Simulation summary

Ba₂PdAu₆Si (R-3m, No. 166), neutral antisite Pd on the Au sublattice, 30 atoms/cell by r²SCAN -> density of states within about 0.4 eV of the Fermi level 0.350 states/eV per atom
(100)-oriented V₅Al₃ surface (I-4m2, No. 119), 9.2 Å thick by HSEsol -> work function 4.61 eV
stannite Cu₂CdGeSe₄ by r2SCAN+D3(BJ) -> calculated widest gap near the Fermi level 0.207 eV, calculated gap between filled and empty levels 0.207 eV; vs experiment: band gap 1.29 eV (α, stannite type)
PdNi₄, slab cut parallel to the (110) plane, slab thickness ca. 8 Å, Miller indices {210} in the underlying cubic lattice, Co substitution at the outermost Ni positions by LDA -> work function 4.23 eV
Cd₄Hg₃S₆Se (Cm, No. 8) by r²SCAN -> lattice constant a 18.26 Å, lattice constant b 4.201 Å, lattice constant c 10.28 Å, β of the conventional cell 112.0 °
AgCu5 (Cmmm) by GGA-PBEsol -> bulk modulus 157 GPa
(100)-oriented ordered PbS₀.₅Se₀.₅ surface (P4/nmm, No. 129), 13.0 Å thick by HSE03 -> calculated band gap 1.38 eV; vs experiment: bulk PbS0.5Se0.5 (alloy, Fm-3m): band gap 0.33 eV (300 K)
(001)-oriented YIr₄Ga₆ surface (I-42m, No. 121), 13.8 Å thick by r²SCAN -> density of states within about 0.2 eV of the Fermi level 0.533 states/eV per atom
Zr₄PtSi (P4/mcc, No. 124) by r²SCAN -> density of states within about 0.4 eV of the Fermi level 0.919 states/eV per atom
(110)-oriented half-Heusler TiRhSb surface (F-43m, No. 216), 8.6 Å thick by GGA-PBEsol -> calculated band gap 0.18 eV
CoPtNiSi₆ (P3m1, No. 156) by r²SCAN -> lattice constant a 3.838 Å, lattice constant c 9.685 Å
TiTa₅Al₂C₄ (P-3m1, No. 164) by PET-MAD-S 1.6 (machine-learned potential) -> energy of formation -0.73 eV/atom